w-boron arsenide
functional: GGA-PBEsol
shear modulus (VRH average): 129.7 GPa
Young's modulus (Voigt–Reuss–Hill average): 297.9 GPa
C11: 332.0 GPa
C12: 59.16 GPa
C13: 28.40 GPa
C33: 375.4 GPa
lab value: BAs (cubic, F-43m): shear modulus 128 GPa, Young's modulus 388 GPa (single crystal)

TiRuFeGe (F4̄3m, #216), uniaxial strain ε = +3% along [001]
functional: PET-OMat-S (machine-learned potential)
remark: without LO-TO splitting
highest-frequency Γ mode without LO–TO splitting: 263 cm⁻¹

Ga3AlAsSb3 (P3m1), -1% uniaxial strain along [11-20]
functional: GGA-PBEsol
min. optical phonon freq. at Γ (imag. as negative): 36.14 cm⁻¹

ZrIrCuIn (F-43m)
functional: HSE
C44: 73.77 GPa
Poisson's ratio νH in the Hill approximation: 0.368
longitudinal sound speed in the polycrystalline material: 4.480 km s⁻¹
S-wave velocity of the polycrystalline material: 2.045 km s⁻¹
θD from the mean sound velocity: 267.2 K

Be2CdZn2S5 (R3m), at 16 GPa
functional: HSE
calculated E_gap: 2.9 eV

NaCaP (P4/nmm, #129)
functional: PET-OMAD-S (machine-learned potential)
remark: doubtful: the cell is unstable against strain in DFT
C11: 45.53 GPa
C12: 1.51 GPa
C13: 22.44 GPa
C33: 43.86 GPa
C44: -8.98 GPa

Lu₆In₂O (Fm3̄m, #225), keeping the Y₆In₂O lattice
functional: LDA
DOS near EF (about ±0.2 eV): 0.864 states/eV per atom

FrBiF₆ (R3̄, #148)
functional: r²SCAN
remark: doubtful: two programs disagree under PBEsol
volume per atom: 20 Å³/atom

CeFeGe₃ (I4mm, #107), uniaxial strain ε = +2% along [001]
functional: GGA-PBEsol
volume per atom: 18 Å³/atom

AsSCl (P21/m)
functional: r2SCAN+D3(BJ)
min. optical phonon freq. at Γ (imag. as negative): -81.81 cm⁻¹

CsCu₂BiCl₆ (R3̄, #148)
functional: r2SCAN+D4
remark: doubtful
hole conductivity effective mass (directional harmonic mean): 3.235 m₀

NaGaGeSeS₃ (P1, #1)
functional: PET-OMAD-S (machine-learned potential)
bulk modulus: 23 GPa

Tl₂PdHgCl₆ (C2/m, #12)
functional: r2SCAN+SOC
calculated E_gap: 1.6 eV

CsCoSe₂ (C2/m, #12)
functional: HSE
calculated E_gap: 1.6 eV

Mg₂ScAg (P4mm, #99), keeping the Mg₂ScCu lattice
functional: WC
DOS near EF (about ±0.2 eV): 0.658 states/eV per atom
average vF: 4.983 10⁵ m/s

Fe2BiSbO8 (Immm), +0.8% uniaxial strain along [100]
functional: GGA-PBEsol
remark: without LO-TO splitting
highest-frequency Γ mode without LO–TO splitting: 685 cm⁻¹

Cu₂ScAlSe₄ (I4̄2m, #121), +0.5% (001) biaxial strain
functional: GGA-PBEsol
remark: doubtful
average ε∞: 8.770
isotropically averaged refractive index n(λ → ∞): 2.961

LaNiPdAs₂ (I4̄m2, #119), +1.5% (110) biaxial strain
functional: HISS
DOS near EF (about ±0.2 eV): 0.255 states/eV per atom
energy difference ΔE with respect to the unstrained lattice: 4.645 meV per atom
average in-plane stress (tensile positive): 2.555 GPa

Mg₃CdZn₂Se₆ (P3m1, #156)
functional: r²SCAN
E_form: -1.1 eV atom⁻¹

Y₄CS₃ (I4/mmm, #139)
functional: r2SCAN+SOC
DOS near EF (about ±0.2 eV): 0.294 states/eV per atom

Fe₃Co₄Ge (P4/mmm, #123), at a pressure of 2 GPa
functional: PBEsol+SOC
magnetization M: 1.8 μ_B/atom

vacancy-ordered double perovskite Cs2PtBr6 (Fm-3m)
functional: HSE
calculated E_gap: 2.4 eV
lab value: optical gap 1.88 eV (powder)

Mn₃Co₄Ge₂ (P3̄m1, #164)
functional: HSE
DOS near EF (about ±0.2 eV): 0.228 states/eV per atom
DOS spin polarization near EF: 16.53 %
maximum spin magnetic moment on a single atom: 3.894 μ_B

BaAl₂Zn₂ (I4/mmm, #139)
functional: TM
E_form: -0.2 eV atom⁻¹